Computed values

Calculations on ZrTiSSe3 (Pm) (+1.5% uniaxial strain along [001]) with r²SCAN+rVV10 yield a longest distance from S to its first shell of neighbours of 2.556 Å and a mean transverse strain of -0.303 %.
Calculations on Ge₃S₄Te₂ (P3m1) with rev-vdW-DF2 yield an energy of formation of -0.18 eV per atom.
With GAM, we obtain for Fe4C2AsSe (P-6m2) (remark: doubtful: it relaxed to a cell whose proportions differ from the given one's by over 8%) a net moment of 0.75 μB per atom.
Calculations on Au₂Pd₆V (C2/m) (+3% shear strain between [001] and [010]) with PBEsol yield a computed band gap of 0.00 eV.
Experiment gives FeAl (Pm-3m) a volume of 12.32 Å³/atom (diffraction). Calculations on FeAl (R-3m) with MEAM (force field) (remark: not the ground state) yield a volume of 13.5 Å³ per atom.
Calculations on GaAl₄NP₄ (Imm2) (+2% uniaxial strain along [001], other dimensions held) with r2SCAN yield a hole mass (harmonic mean over directions) of 0.438 m_e, an energy relative to the unstrained cell of 3.231 meV/atom and a uniaxial stress, positive in tension of 2.858 GPa.
With r2SCAN, we obtain for Co₂Au₂TeO₆ (C2/m) (on the lattice of Ag2Co2TeO6) a computed band gap of 0.40 eV.
Calculations on C4H6 (C2/m) (-1.5% biaxial strain in the (001) plane) with HSE06+D3(BJ) yield a computed smallest direct gap of 6.228 eV.
With HSE06, we obtain for MgCaF₄ (Cmcm) a computed band gap of 8.18 eV.
With WC, we obtain for Mn2Co3Si (P-3m1) a density of states within about 0.2 eV of the Fermi level of 0.327 states/eV per atom, a spin polarisation near the Fermi level of 99.74 % and a largest spin moment on one atom of 2.842 μB.
With PBEsol+SOC, we obtain for Mn₂Ge (P6₃/mmc) (spins alternating (11-20) planes) a density of states within about 0.4 eV of the Fermi level of 0.980 states/eV per atom, a largest spin moment on one atom of 2.378 μB, a largest orbital moment on one atom, in size of 0.018 μB and an energy relative to the ferromagnetic start of 8.57 meV per Mn atom.
Calculations on Sn₃Se₄Te₂ (P3m1) (on the lattice of Mo3Se4Te2) with TM yield a density of states within about 0.2 eV of the Fermi level of 0.556 states/eV per atom.